{"formula": "trigonal ZnMg₅Se₄Te₂", "sg": "P3m1, #156", "xc": "LDA", "remark": "doubtful: it includes the strain energy of another functional's geometry", "E_f [eV/atom]": -0.97}
{"formula": "Ge2Cd2STe3", "sg": "P4/mmm", "xc": "PBEsol", "V/N [A^3/atom]": 24.8}
{"formula": "tetragonal TiAlV₂Pd₁₂", "sg": "I4/mmm, #139", "xc": "MACE-MPA-0 (machine-learned potential)", "E_f [eV/atom]": -0.45}
{"formula": "monoclinic LuCuSSe", "sg": "C2/m, #12", "xc": "PBEsol", "lattice parameter a [Å]": 13.98, "b lattice parameter [Å]": 3.843, "unit-cell edge length c [Å]": 6.724, "density [g/cm³]": 7.131, "mean nearest-neighbour distance [Å]": 2.417, "β angle of the conventional unit cell [degrees]": 115.7}
{"formula": "orthorhombic Ca₂C₃", "sg": "Pnnm, #58", "xc": "r²SCAN", "me* [m_e]": 0.71}
{"formula": "rhombohedral Ca₂AuO₂I", "sg": "R-3m, #166", "xc": "MACE-MPA-0 (machine-learned potential)", "C44 [GPa]": 16.63, "νH": 0.327, "polycrystalline longitudinal sound velocity [km s⁻¹]": 3.961, "aggregate shear-wave velocity VS [km s⁻¹]": 2.007, "Debye temperature from elastic constants [K]": 238.8}
{"formula": "tetragonal MgSn₃O₄", "sg": "P4mm, #99", "xc": "rev-vdW-DF2", "orientationally averaged effective hole mass (harmonic average) [m_e]": 1.514}
{"formula": "trigonal CuIn₃", "sg": "P3m1, #156", "xc": "PET-MAD-S 1.6 (machine-learned potential)", "V/N [A^3/atom]": 21.9}
{"formula": "tetragonal CoPdAs", "sg": "P4/nmm, #129", "xc": "r²SCAN", "N(E) within ~0.2 eV of EF [states/eV per atom]": 0.210}
{"formula": "dimorphite (As₄S₃)", "case": "under biaxial strain of +1% in the (001) plane, other dimensions fixed", "xc": "mBEEF", "calculated smallest direct gap [eV]": 2.593}
{"formula": "tetragonal PdCuAsO", "sg": "P4/nmm, #129", "xc": "rSCAN", "remark": "doubtful: it includes the strain energy of another functional's geometry", "E_f [eV/atom]": -0.36}
{"formula": "hexagonal Zr₂CoAs₂", "sg": "P6₃/mmc, #194", "xc": "PBEsol", "remark": "doubtful", "spin polarisation near the Fermi level [%]": -25.46}
{"formula": "rhombohedral Ba₂CoAu", "sg": "R3m, #160", "xc": "r²SCAN", "V/N [A^3/atom]": 37.4}
{"formula": "orthorhombic Ta₄PtCu₃Al₄", "sg": "Amm2, #38", "case": "pressure: 10 GPa", "xc": "r²SCAN", "V/N [A^3/atom]": 14.0}
{"formula": "Nd2CuO4", "sg": "I4/mmm", "xc": "LDA (VWN)", "N(E) within ~0.2 eV of EF [states/eV per atom]": 2.969, "spin polarisation near the Fermi level [%]": 97.48, "highest spin magnetic moment among all atomic sites [Bohr magnetons]": 2.845, "experiment": "ordered moment 1.3 μB (for Nd, roughly, at 0.4 K, by neutron scattering, on a single crystal)"}
{"formula": "orthorhombic Ge₃SeTe₂", "sg": "Pmmn, #59", "case": "+1% (100) biaxial strain", "xc": "HSE06", "lattice parameter a [Å]": 4.135, "b lattice parameter [Å]": 12.54, "unit-cell edge length c [Å]": 6.073, "density [g/cm³]": 5.822, "mean nearest-neighbour distance [Å]": 2.710, "d_min(Ge–first shell) [Å]": 2.502}
{"formula": "LuIrAl", "sg": "P-62m", "xc": "vdW-DF-C09", "V/N [A^3/atom]": 18.0}
{"formula": "cubic NaCaTiBiO₆", "sg": "F-43m, #216", "xc": "PBEsol", "V/N [A^3/atom]": 12.7}
{"formula": "lithium niobite (LiNbO₂)", "case": "+3% [1-100] uniaxial strain, lateral dimensions fixed", "xc": "mTASK", "calculated band gap [eV]": 1.82}
{"formula": "monoclinic ZrVS₃Se", "sg": "Pm, #6", "xc": "HSE06", "highest spin magnetic moment among all atomic sites [Bohr magnetons]": 1.137}
{"formula": "monoclinic C₆H₁₈Si₂Te", "sg": "C2/c, #15", "xc": "rVV10", "V/N [A^3/atom]": 10.6}
{"formula": "cubic Ag₂IrBr₆", "sg": "Fm-3m, #225", "xc": "PBEsol", "N(E) within ~0.2 eV of EF [states/eV per atom]": 0.660}
{"formula": "tetragonal Mo₄CrSi₃", "sg": "I4/mcm, #140", "xc": "SG4", "N(E) within ~0.4 eV of EF [states/eV per atom]": 0.695}
{"formula": "tetragonal Zn₄MnSe₄Te", "sg": "I-4, #82", "xc": "PBEsol", "density [g/cm³]": 5.306, "mean nearest-neighbour distance [Å]": 2.468, "lattice parameter a [Å]": 9.092, "unit-cell edge length c [Å]": 5.754, "⟨dNN⟩ (Zn site, 4-fold coordination) [Å]": 2.490}
{"formula": "tetragonal Ba₂PbGe₂O₇", "sg": "I4/mmm, #139", "case": "pressure: 10 GPa", "xc": "HSE06", "calculated band gap [eV]": 3.00}
{"formula": "hexagonal RbTlSc₂Te₄", "sg": "P-6m2, #187", "xc": "HSE06", "E_f [eV/atom]": -1.27}
{"formula": "C10H8Br2Cl2N2Pd", "sg": "P-1", "xc": "r²SCAN+rVV10", "remark": "doubtful: it includes the strain energy of another functional's geometry", "E_f [eV/atom]": -0.15}
{"formula": "rhombohedral WSiC₂", "sg": "R3m, #160", "case": "uniaxial strain ε = +0.8% along [1-100]", "xc": "r²SCAN", "calculated band gap [eV]": 0.00}
{"formula": "tetragonal Rb₂SnH₅F", "sg": "I4mm, #107", "xc": "HSE06+BSE", "median energy of optical excitations [eV]": 6.280}
{"formula": "Sn4B2TeSe", "sg": "P-6m2", "xc": "SCAN", "N(E) within ~0.2 eV of EF [states/eV per atom]": 0.324}
{"formula": "orthorhombic PbO₂", "sg": "Pnma, #62", "case": "-0.75% (010) biaxial strain", "xc": "r²SCAN", "remark": "doubtful: the average over energy may be far from the value at the Fermi level itself, and can even change the other way", "N(E) within ~0.4 eV of EF [states/eV per atom]": 0.535}
{"formula": "chalcopyrite CuGaSe₂", "sg": "I-42d, #122", "case": "+1.6% (110) biaxial strain", "xc": "r²SCAN", "V/N [A^3/atom]": 22.3, "experiment": "unstrained CuGaSe2 (I-42d): volume 21.76 Å³/atom (293 K, diffraction)"}